Calculated properties

HSE06 predicts that the (100) PtAuCuIn surface in I-4m2 (6.0 Å film) has a work function Φ of 4.4 eV. AM05 gives the (110) Pd4AgO8 surface in C2/m (5.2 Å film) a work function Φ of 6.2 eV. r2SCAN gives a neutral Bi vacancy in Ag3GaBi3S8 in R-3m (30-atom cell, from the pure elements) an E_form of 3.0 eV. r2SCAN gives the La_{Ba} defect in baria in P4_2/mnm (1 in 16) a calculated largest Eg near the Fermi energy of 1.870 eV and a calculated ε(lowest unoccupied) − ε(highest occupied) of 0.000 eV. As measured, undoped BaO (Fm-3m) has a band gap of 4.2 eV (single crystal). HSE06 gives the (100) In2TiO3 surface in Pnma (17.9 Å film) a calculated bandgap energy of 1.7 eV. r2SCAN gives the Vac_{Ni}^0 defect (next to 3 P) in La2Ni2AsP in P-6m2 (24-atom cell, from the pure elements) an E_form of 0.7 eV. r2SCAN predicts that the As_{O} defect (site 4 of 4) in La2ZnO4 in P-1 (1 in 16) has a M_tot per cell of 1 μ_B and a largest local magnetic moment (spin contribution) of 0.374 μ_B. HSE06 gives CaNb2Pt2 in Fmmm a density of states within about 0.4 eV of the Fermi energy of 0.736 states/eV per atom. v2-sregTM predicts that the Sc_{Ga}^0 defect (next to 5 Fe, 5 Ga and 2 Sc) in ScFe5Ga7 in Cm (26-atom cell) has a density of states within about 0.4 eV of the Fermi energy of 0.539 states/eV per atom, a spin polarization near the Fermi level of -12.37 %, a M_tot per cell of 18.41 μ_B and a largest local magnetic moment (spin contribution) of 2.349 μ_B. PBEsol predicts that ScHfZn2 in Fm-3m has a lowest zone-center optical phonon frequency (negative if imaginary) of 143.4 1/cm. LDA predicts that the Au_{Co} defect in Ti2IrCo in R-3m (1 in 8) has a density of states within about 0.4 eV of the Fermi energy of 1.086 states/eV per atom, a spin polarization near the Fermi level of 0.45 %, a M_tot per cell of 0.571 μ_B and a largest local magnetic moment (spin contribution) of 0.970 μ_B. HSE03 predicts that the (11-20) ZrPdAg surface in P6_3/mmc (7.1 Å film) (remark: doubtful: it includes the strain energy of another functional's geometry) has an E_surf of 1.4 J/m^2. rev-vdW-DF2 predicts that ordered Ta0.75Nb0.25C in Pm-3m has a density of states within about 0.4 eV of the Fermi energy of 0.323 states/eV per atom. PBEsol gives Zn3As2O8 in P-1 an onset of the high-absorption region (α ≥ 10/μm) of 3.759 eV, a power reflection coefficient at 589 nm of 12.82 %, a real refractive index (589 nm) of 2.115, an Im(ñ) at 589 nm of 0.003, a real refractive index (193 nm) of 2.103 and an Im(ñ) at 193 nm of 0.645. rVV10 predicts that Pt5S4Se6 in P3m1 has a bulk modulus B of 53 GPa. HISS+SOC gives the (11-20) barium fluorotitanate surface in R-3m (11.1 Å film) an electron affinity of 3.9 eV. PBEsol gives a neutral Ba vacancy (site 1 of 2) in BaO2 in Cmce (24-atom cell) a M_tot per cell of 2 μ_B and a largest local magnetic moment (spin contribution) of 0.194 μ_B. PBEsol predicts that the Ti_{i}^0 defect in Mg6TiO8 in Fm-3m (30-atom cell, from the pure elements) has an E_form of 0.8 eV. TM gives V2MnPd6 in C2/m (remark: doubtful) a magnetization M of 0.3 μ_B/atom. HSE06 predicts that Ti5Ni3 in Im-3m (remark: doubtful: the average over energy may be far from the value at the Fermi level itself, and can even change the other way) has a density of states within about 0.4 eV of the Fermi energy of 1.090 states/eV per atom. r2SCAN predicts that SrCaNi4F12 in C2/m has a largest local magnetic moment (spin contribution) of 1.756 μ_B, a 50th-percentile optical transition energy of 13.61 eV and a mixing enthalpy with respect to P-31m SrNi2F6 and P-31m CaNi2F6 of 5.638 meV/atom. SevenNet-0 (machine-learned potential) predicts that the (100) Sc4TiO4Se4 surface in C2/m (6.6 Å film) has an E_surf of 0.7 J/m^2. HSE06 gives the (110) HfTiCu surface in I4mm (10.7 Å film) a work function Φ of 4.0 eV. SevenNet-0 (machine-learned potential) predicts that alpha-silver gallate has a bulk modulus B of 128 GPa. When AgGaO2 (R-3m) is measured, the bulk modulus is 172 GPa (delafossite, powder, high-pressure X-ray diffraction). HSE06 gives the (10-10) Ga6P5As surface in P31m (17.4 Å film) an E_surf of 0.7 J/m^2. HSE06 gives MgLaSn in I4/mmm (remark: doubtful: it includes the strain energy of another functional's geometry) an E_form of -0.7 eV per atom. r2SCAN+D3(BJ)+SOC predicts that Ru substituting for Ge in orthorhombic MgGeN2 in Pna21 (1 in 8) has a calculated ε(lowest unoccupied) − ε(highest occupied) of 1.156 eV. HSEsol predicts that vanadium incorporated on the Zr sublattice in Zr3Zn3N in Fd-3m (1 in 12) has a density of states within about 0.4 eV of the Fermi energy of 0.469 states/eV per atom. PBEsol+SOC predicts that the Fe_{Mg} defect in anti-bixbyite trimagnesium dinitride (1 in 24) has a M_tot per cell of 4.073 μ_B, a largest local magnetic moment (spin contribution) of 3.208 μ_B and a max. abs. orbital moment on a single atom of 0.092 μ_B. PBEsol gives a neutral Ni interstitial in Y2Ir3NiAl4 in P-4m2 (30-atom cell, from the pure elements) (remark: doubtful: it relaxed to a cell whose proportions differ from the given one's by over 8%) an E_form of 0.9 eV. LDA gives the Si_{In} defect in V4InAlC2 in P-6m2 (1 in 4) a density of states within about 0.4 eV of the Fermi energy of 0.618 states/eV per atom. r2SCAN gives Pt substituting for Sn in NiSnF6 in R-3 (1 in 4) a calculated largest Eg near the Fermi energy of 2.190 eV and a calculated ε(lowest unoccupied) − ε(highest occupied) of 2.190 eV.